DFT results

AuRb3KICl2 (Pm) by SOGGA → mean electronic dielectric constant ε∞ 2.849, orientationally averaged refractive index in the long-wavelength limit 1.688
Al2Se2Te (Immm) by vdW-DF3-opt2 (remark: doubtful) → near-Fermi-level density of states (DOS, window half-width ≈ 0.2 eV) 0.365 states/eV per atom
VFe3 (Pm-3m), +1% uniaxial strain along [111] by r²SCAN+SOC (remark: doubtful) → near-Fermi-level density of states (DOS, window half-width ≈ 0.2 eV) 0.799 states/eV per atom, maximum spin magnetic moment on a single atom 2.362 μB, maximum absolute site-resolved orbital moment m_orb 0.062 μB
TiMoSiGe3 (C2) by GAM → near-Fermi-level density of states (DOS, window half-width ≈ 0.4 eV) 0.479 states/eV per atom
Ti3Ta3CN2 (P3m1) by PET-OMAD-S (machine-learned potential) → lowest optical-branch frequency at the BZ center (negative for an imaginary mode) 53.71 cm⁻¹
NbTi5C6 (P-3m1), +3% uniaxial strain along [0001], other dimensions held by PBEsol → lowest optical-branch frequency at the BZ center (negative for an imaginary mode) 103.5 cm⁻¹
Li2Ta3 (I4/mmm) by HSE06 → computed energy band gap 0.00 eV
SnCdSiO5 (C2/c), under 16 GPa pressure by r2SCAN → volume per atom 11.0 A^3/atom
MoTaSSe3 (P3m1) by rVV10 → elastic stiffness constant C33 56.38 GPa, elastic stiffness constant C44 9.21 GPa, Poisson's ratio from the Hill-averaged bulk and shear moduli 0.276
MgTe (R3m) by PET-OMat-S (machine-learned potential) → volume per atom 34.5 A^3/atom [measured: MgTe (P63mc): volume = 33.00 Å³/atom (diffraction)]
Cs3SO4H (P-43m) by SevenNet-0 (machine-learned potential) → Voigt–Reuss–Hill shear modulus 8.74 GPa, VRH Young's modulus 22.67 GPa, elastic stiffness constant C11 27.42 GPa, elastic stiffness constant C12 14.08 GPa, elastic stiffness constant C44 10.48 GPa, Poisson's ratio from the Hill-averaged bulk and shear moduli 0.296
In4NAs3 (P3m1) by PBEsol → volume per atom 24.8 A^3/atom